Simulation summary

cubic perovskite TlMnCl3 in No. 221 was studied in MS2 (remark: in its own antiferromagnetic order), where its net magnetization equals 0.00 μB/atom.
When Rh2MnGe (Fm-3m) is measured, the saturation moment per atom is 1.155 μB (saturation magnetisation). Heusler Rh2MnGe was studied in r²SCAN+D4, where its net magnetization equals 1.25 μB/atom.
Experiment gives CrCl3 (rhombohedral low-temperature phase, R-3) a saturation moment per atom of 0.75 μB (in a saturating field, 2 K, magnetization). Within r²SCAN+D3, monoclinic CrCl3 (remark: D3 may have made this false) is found to have a net magnetization of 0.75 μB/atom.
In experiments on Fe3Pt (Pm-3m), the saturation moment per atom is 2.2 μB (Cu3Au (L1_2) type, ordered, extrapolated to 0 K, magnetization). L12-ordered Fe3Pt was studied in PBE+D3, where its net magnetization equals 2.06 μB/atom.
scacchite (MnCl2) was studied in PBE+U, where its net magnetization equals 1.67 μB/atom.
Th3P4-type La3Se4 was studied in hybrid DFT (HSE06), where its net magnetization equals 0.00 μB/atom.
Within DFT-LDA, hexagonal close-packed Y is found to have a net magnetization of 0.00 μB/atom.
Within optB86b-vdW, hexagonal Pd2Si is found to have a net magnetization of 0.00 μB/atom.
Measurements on FeCl2 (R-3m) find a saturation moment per atom of 1.467 μB (single crystal, in a saturating field, 4.2 K, saturation magnetisation above the metamagnetic transition). Within DFT (PBEsol), lawrencite (FeCl2) (remark: in its own antiferromagnetic order) is found to have a net magnetization of 0.00 μB/atom.
Within DFT-LDA, Ba2GdInTe5 in Cmc21 (remark: in its own antiferromagnetic order) is found to have a net magnetization of 0.00 μB/atom.
Within BLYP, Nb3Ir in Pm-3n is found to have a net magnetization of 0.00 μB/atom.
Within hybrid DFT (HSE06), triclinic CuWO4 (remark: in its own antiferromagnetic order) is found to have a net magnetization of 0.00 μB/atom.
In the lab, FeV2O4 (Fd-3m) shows a saturation moment per atom of 0.279 μB (spinel). Within r²SCANh, spinel FeV2O4 (remark: in its own antiferromagnetic order) is found to have a net magnetization of 0.00 μB/atom.
Within DFT (r2SCAN), LuCo3 in No. 166 is found to have a net magnetization of 1.06 μB/atom.
Within vdW-DF3-opt2, hexagonal Mn5Si3 in P63/mcm is found to have a net magnetization of 0.16 μB/atom.
Within LAK, half-Heusler TiNiSb (remark: in its own antiferromagnetic order) is found to have a net magnetization of 0.00 μB/atom.
Within PBE0, C15 TaCo2 (remark: in its own antiferromagnetic order) is found to have a net magnetization of 0.00 μB/atom.
Within vdW-DF2, ScRh3 in No. 221 is found to have a net magnetization of 0.00 μB/atom.
C40 VSi2 in P6422 was studied in HSE06+D3, where its net magnetization equals 0.13 μB/atom.
As measured, Co2TiGa (Fm-3m) has a saturation moment per atom of 0.2 μB (L2_1). Co2TiGa in Fm-3m was studied in vdW-DF-cx, where its net magnetization equals 0.25 μB/atom.
Mn4Nb2O9 in No. 165 was studied in r²SCAN+U (remark: in its own antiferromagnetic order), where its net magnetization equals 0.00 μB/atom.
Fe2BP3O12 in No. 176 was studied in B3LYP (remark: in its own antiferromagnetic order), where its net magnetization equals 0.00 μB/atom.
Within B3LYP, V5Ge3 in I4/mcm (remark: in its own antiferromagnetic order) is found to have a net magnetization of 0.00 μB/atom.
USi2 in No. 141 was studied in DFT-LDA (remark: in its own antiferromagnetic order), where its net magnetization equals 0.00 μB/atom.